Simulation summary

Sb3AsN12 in R3m / DFT (LDA) (remark: doubtful: it includes the strain energy of another functional's geometry) / ΔE_f: 0.80 eV atom⁻¹
CaF2 in P42/mnm / AFQMC / cohesive energy: 5.330 eV atom⁻¹; vs measured: CaF2 (Fm-3m): cohesive energy = 370.6 kcal/mol (experimental atomization energy per formula unit)
ThNa2As2 in P-3m1 / DFT-PBEsol / bulk modulus: 45 GPa
C5FeO5 in C2/c / r2SCAN+rVV10 / cell volume per atom: 14.7 Å³/atom; vs measured: volume = 16.01 Å³/atom (diffraction)